Computed values

| compound | symmetry | case | method | remark | volume [Å³/atom] | lab value |
|---|---|---|---|---|---|---|
| SrSnO₃ | Imma, No. 74 | - | DFT-HSE06 | - | 13.2 | SrSnO3 (Pnma): volume = 13.07 Å³/atom (diffraction) |
| infinite-layer SrCuO2 | P4/mmm | at 8 GPa | DFT-HSE06 | - | 12.4 | - |
| CO₂ | Pa-3, No. 205 | at 2 gigapascals | rVV10 | - | 12.4 | CO2 (Pa-3) at ambient pressure: volume = 14.82 Å³/atom (150 K, diffraction) |
| Pb₃MgS₄ | P4/mmm, No. 123 | (001) in-plane biaxial strain of +3% | DFT-HSE06 | - | 26.0 | - |
| beta-oxygen (O) | - | - | MACE-MPA-0+D3(BJ) (machine-learned potential) | - | 19.2 | - |
| brunogeierite (GeFe₂O₄) | - | - | DFT-r2SCAN | - | 10.5 | volume = 10.63 Å³/atom (diffraction) |
| Mg₅Zr₄ | I4/mmm, No. 139 | (110) in-plane biaxial strain of -1% | DFT-r2SCAN | - | 22.5 | - |
| LiErS₂ | R-3m, No. 166 | - | CHGNet 0.3.0 (machine-learned potential) | - | 20.1 | - |
| MgCuAgI₄ | Aem2, No. 39 | - | DFT-PBEsol | - | 33.5 | - |
| AgGaSe₂ | P4₂/m, No. 84 | - | DFT-r2SCAN | - | 31.2 | AgGaSe2 (I-42d): volume = 24.42 Å³/atom (diffraction) |
| Mg₃TeSe₂ | Immm, No. 71 | (010) in-plane biaxial strain of +1% | DFT-r2SCAN | - | 22.7 | - |
| ZrNbPd₁₂Sb₂ | I4/mmm, No. 139 | - | PET-OMat-S (machine-learned potential) | - | 16.4 | - |
| NiLi₆ | R-3m, No. 166 | - | PET-OMat-S (machine-learned potential) | - | 15.8 | - |
| C₁₀H₁₀Br₄ | P2₁/c, No. 14 | - | r2SCAN+D3(BJ) | - | 12.4 | volume = 12.87 Å³/atom (298 K, diffraction) |
| Mo₂Pt₂S₅Te₃ | P3m1, No. 156 | - | r2SCAN+D3(BJ) | - | 20.8 | - |
| HfO | P-62m, No. 189 | uniaxial strain ε = -2% along [11-20] | DFT-r2SCAN | - | 12.3 | - |
| Ti₄N₂O₅ | I4cm, No. 108 | - | DFT-HSE06 | - | 9.6 | - |
| Hg₄ZnSeTe₄ | R3m, No. 160 | uniaxial strain ε = +0.5% along [0001] | DFT-PBEsol | - | 32.2 | - |
| CoCu3 | I4/mmm | - | DFT (LDA) | - | 10.7 | - |
| HfPd6Ag | Cmmm | Cmmm order | DFT-PBEsol | doubtful: it relaxed to a cell whose proportions differ from the given one's by over 8% | 15.3 | - |
| SrMgSn₂Se₄ | Imma, No. 74 | ordering with Imma symmetry, 46% of pairs unlike | PET-OMAD-S (machine-learned potential) | - | 26.1 | - |
| Ca2LaAgSe4 | Cmmm | - | DFT-r2SCAN | - | 26.6 | - |
| Zn₂SiTe₄ | I-42m, No. 121 | - | DFT-HSE06 | - | 30.7 | - |
| AuPF₆ | Fm-3m, No. 225 | - | DFT-r2SCAN | - | 17.8 | - |
| InGeS3 | C2/m | at 0.5 GPa | rev-vdW-DF2 | - | 22.5 | - |
| NaFeAlH₆ | P312, No. 149 | (0001) in-plane biaxial strain of +0.75% | DFT-HSE06 | - | 9.1 | - |
| Ta5Sb | P2/m | - | DFT-PBEsol | - | 18.1 | - |
| Ni4BPb | P4/mmm | - | PET-OMat-S (machine-learned potential) | - | 13.1 | - |
| Sn2PbCdS4 | Cmmm | - | PET-OMat-S (machine-learned potential) | - | 24.4 | - |
| Be₂Zn₅S₇ | R3m, No. 160 | (0001) in-plane biaxial strain of +1% | DFT-PBEsol | - | 18.1 | - |
| Ag₂InBi₃ | Amm2, No. 38 | (001) in-plane biaxial strain of +1% | DFT-r2SCAN | - | 26.8 | - |
| ordered CdS₀.₅Te₀.₅ | P4/mmm, No. 123 | - | DFT-PBEsol | - | 23.6 | - |